First-principles data

According to r²SCAN, cubic CoAl3 (Pm-3m) (uniaxially strained by +3% along [111]) has a min. optical phonon freq. at Γ (imag. as negative) of 115.4 cm-1. According to PBEsol, cubic AgI (Fm-3m) has a computed bandgap of 0.38 eV. In experiments on AgI (phase not stated), the band gap is 2.8 eV (direct). According to PET-OMat-S (machine-learned potential), orthorhombic ordered W0.5Mo0.5N (Pmm2) has a min. optical phonon freq. at Γ (imag. as negative) of 121.3 cm-1. At the PBEsol level, monoclinic Sc2BiFeO6 (Cm) (biaxially strained by +2% in the (001) plane) shows a computed bandgap of 0.98 eV. According to PBEsol, an ultrathin sheet of ordered AlSe0.5S0.5 (with the lattice vectors of Ga2SeS) (remark: without LO-TO splitting) has an ω_max(Γ) of 471 cm-1. At the r²SCAN level, tetragonal K3TaO8 (I-42m) shows an average volume per atom of 15.0 Å3/atom. According to r²SCAN, hexagonal CdIn2SnO6 (P-6m2) has a unit-cell parameter a of 3.570 angstrom, a cell length c of 12.55 angstrom, a density of 6.673 g cm⁻³ and a nearest-neighbor distance averaged over all atoms of 2.075 angstrom. According to PBE, an ultrathin sheet of GeBi2Te4 (biaxially strained in plane by +1%) (remark: doubtful) has an EA of 5.09 eV. According to SevenNet-l3i5 (machine-learned potential), tetragonal Ca2ZrTiO6 (P4/mmm) (with the lattice vectors of Sr2ZrTiO6) has a bulk modulus K of 148 GPa. At the RPBE level, tetragonal LuTaO4 (P-4m2) (remark: doubtful) shows an electron band mass of 0.73 m_e. At the PBEsol level, TiPb2O6 (C222) (remark: without LO-TO splitting) shows an ω_max(Γ) of 881 cm-1. According to PBE, cubic BaSeO4 (F-43m) has an average volume per atom of 19.2 Å3/atom. Measurements on BaSeO4 (Pnma) find a volume of 15.63 Å³/atom (293 K, diffraction). At the LAK level, B1 NbC shows a N(E) within ~0.2 eV of EF of 0.358 states/eV per atom and a ⟨vF⟩ of 8.414 10⁵ m/s. According to PBE, orthorhombic FeNiSi (Pnma) has a largest local spin magnetic moment μ_spin of 1.780 μ_B. At the revPBE level, trigonal KAg3O2 (P-3m1) shows an average volume per atom of 26.3 Å3/atom. According to HSE06, an ultrathin sheet of Cr3CoS4Br4 (uniaxial ε = +2.4% along the shortest lattice translation) has a largest local spin magnetic moment μ_spin of 3.019 μ_B. According to HSE06@PBE, monoclinic LuGaO3 (Cm) has a computed bandgap of 4.59 eV. According to PBEsol, Pb2TeS (P4/mmm) (at 1 GPa) has a unit-cell parameter a of 4.361 angstrom, a cell length c of 6.173 angstrom, a density of 8.121 g cm⁻³, a nearest-neighbor distance averaged over all atoms of 3.084 angstrom and a Pb-site bond length averaged over the 6 nearest neighbours of 3.084 angstrom. According to MACE-MPA-0 (machine-learned potential), hexagonal ordered Sn0.5Ge0.5 (P63mc) (uniaxially strained by -2.4% along [0001]) has an E_strain of 5.322 meV atom⁻¹ and a uniaxial tensile stress (negative in compression) of -2.536 GPa. According to SevenNet-0 (machine-learned potential), hexagonal WMoBi2I2 (P-6m2) (remark: doubtful: it includes the strain energy of another functional's geometry) has an E_form of 0.43 eV per atom. At the PBE level, trigonal CdZnSSe (P3m1) shows a min. optical phonon freq. at Γ (imag. as negative) of 45.14 cm-1. At the PET-OMat-S (machine-learned potential) level, monoclinic ordered Hf0.5Ti0.5O2 (C2) shows an average volume per atom of 13.0 Å3/atom. According to r²SCAN, tetragonal HfGeZrTiO8 (I-4) (biaxially strained by +2.4% in the (001) plane) has an out-of-plane strain normal to (001) of -1.746 %. According to SCAN, monoclinic CaPbZrTiO6 (Pm) (biaxially strained by +1% in the (010) plane) (remark: doubtful) has an electron band mass of 1.13 m_e.